First-principles data

PBEsol gives inverse perovskite Ba$_3$PbO (-0.8% biaxial strain in the (001) plane) a theoretical density of 6.637 g/cc, a nearest-neighbor distance averaged over all atoms of 2.927 Å, a minimum distance from Pb to its nearest neighbors of 3.814 Å, a largest Pb–ligand distance in the first coordination shell of 3.838 Å and a strain component in the direction normal to (001) of 0.470 %. PBEsol predicts that WMo$_5$ (space group P2/m) has a theoretical density of 11.90 g/cc, a nearest-neighbor distance averaged over all atoms of 2.711 Å, a cell parameter a of 2.713 Å, a lattice parameter b of 4.445 Å, a cell parameter along the c axis of 7.677 Å and an interaxial angle β in the conventional cell of 90.06 degrees. PBEsol gives LaRu$_2$FeO$_6$ (space group R3) a theoretical density of 7.245 g/cc, a nearest-neighbor distance averaged over all atoms of 2.034 Å, a cell parameter a of 5.363 Å, a cell parameter along the c axis of 13.61 Å and an average Ru-site bond length (6 nearest neighbors) of 2.019 Å. PBE gives Ga$_3$N$_2$As (space group Imm2) a theoretical density of 5.743 g/cc, a nearest-neighbor distance averaged over all atoms of 2.061 Å, a cell parameter a of 3.482 Å, a lattice parameter b of 10.51 Å, a cell parameter along the c axis of 4.930 Å and an average N-site bond length (4 nearest neighbors) of 2.029 Å. PBE gives InBPAs (space group R3m) (at 5 GPa) a theoretical density of 5.624 g/cc, a nearest-neighbor distance averaged over all atoms of 2.139 Å, a minimum distance from B to its nearest neighbors of 1.895 Å, a largest B–ligand distance in the first coordination shell of 2.101 Å and a volumetric strain of -12.68 %. PBE gives CuCr4AlS8 (space group F-43m) a theoretical density of 3.729 g/cc, a nearest-neighbor distance averaged over all atoms of 2.320 Å, a cell parameter a of 9.961 Å and an average Al-site bond length (4 nearest neighbors) of 2.294 Å. Experimentally, it has a = 9.903 Å (cubic breathing pyrochlore (A-site ordered spinel), 25 K, powder XRD). PBEsol gives K$_2$CuMnF$_6$ (space group Fm$\bar{3}$m) a theoretical density of 3.825 g/cc, a nearest-neighbor distance averaged over all atoms of 2.179 Å, a cell parameter a of 8.140 Å and an average Cu-site bond length (6 nearest neighbors) of 2.077 Å. PBEsol predicts that MnCo$_3$ (space group P4/mmm) has a theoretical density of 8.769 g/cc, a nearest-neighbor distance averaged over all atoms of 2.418 Å, a cell parameter a of 2.776 Å, a cell parameter along the c axis of 5.694 Å and an average Co-site bond length (8 nearest neighbors) of 2.420 Å. r2SCAN gives YAl4N5 (space group I4/m) a theoretical density of 4.552 g/cc, a nearest-neighbor distance averaged over all atoms of 1.975 Å, a cell parameter a of 6.629 Å, a cell parameter along the c axis of 4.431 Å and an average Al-site bond length (6 nearest neighbors) of 2.113 Å. PBE gives Ga$_4$Al$_2$N$_5$As (space group P3m1) a theoretical density of 4.825 g/cc, a nearest-neighbor distance averaged over all atoms of 1.981 Å, a cell parameter a of 3.147 Å, a cell parameter along the c axis of 19.17 Å and an average As-site bond length (4 nearest neighbors) of 2.992 Å. PBEsol gives ScReC$_2$ (space group P6$_3$/mmc) a theoretical density of 10.02 g/cc, a nearest-neighbor distance averaged over all atoms of 2.171 Å, a cell parameter a of 3.023 Å, a cell parameter along the c axis of 10.69 Å and an average Re-site bond length (6 nearest neighbors) of 2.143 Å. PBE predicts that CaMgPt$_3$O$_8$ (space group R3m) has a theoretical density of 7.758 g/cc, a nearest-neighbor distance averaged over all atoms of 2.071 Å, a cell parameter a of 6.211 Å, a cell parameter along the c axis of 14.95 Å and an average Mg-site bond length (6 nearest neighbors) of 2.230 Å.